Simulation summary

Ru2LaKO6 (Imm2) | optB88-vdW | net magnetic moment: 0.35 μB per atom
ordered NbTi3Si3.5Ge0.5 (Pmmm), at 2 gigapascals | r²SCAN | density of states within about 0.4 eV of the Fermi level: 0.545 states/eV per atom
Cd2SbCl (R3m) | PBE+D3(BJ) | bulk modulus: 26 GPa
cubic BP | GGA-PBE | mean electron effective mass: 0.30 electron masses [measured: electron mass = 0.67 m_e (zincblende, 300 K)]
fcc Ni, collinear AFM, moments changing sign from one (111) plane to the next | GGA-PBE | largest spin moment on one atom: 0.273 μB | energy relative to the ferromagnetic start: 53.92 meV per Ni atom [measured: Ni (Fm-3m): ordered moment = 0.6 μB (for Ni, reduced to saturation at 0 K)]
SrPbF4 (R-3m), +1% biaxial strain in the (0001) plane | MACE-MPA-0 (machine-learned potential) | energy relative to the unstrained cell: 1.053 meV/atom | mean in-plane stress, positive in tension: 0.953 GPa
Co4AgCu3 (I4/mmm) | optB86b-vdW | theoretical band gap: 0.00 eV
AgK5Se3 (P-62m) | GGA-PBEsol | lattice constant a: 8.809 Å | lattice constant c: 4.779 Å | density: 2.794 g/cm³ | mean distance to the nearest neighbour: 2.956 Å | shortest distance from Ag to its first shell of neighbours: 2.586 Å | longest distance from Ag to its first shell of neighbours: 2.586 Å
CsGeCl3 (Pm-3m), lattice fixed to that of CsGeBr3 | TASK | mean electron effective mass: 0.27 electron masses
NaCl-type SnSe | r²SCAN | volume: 27.2 Å³ per atom [measured: volume = 27.27 Å³/atom (diffraction)]
HfTiZr2O8 (P-42m) | r²SCAN (remark: doubtful) | hole mass (harmonic mean over directions): 2.442 m_e
SrPbTi2O6 (I-42m), on the lattice of SrPbSn2O6 | GGA-PBE | theoretical band gap: 1.61 eV [measured: Pb0.5Sr0.5TiO3 (alloy): optical gap = 3.55 eV (film)]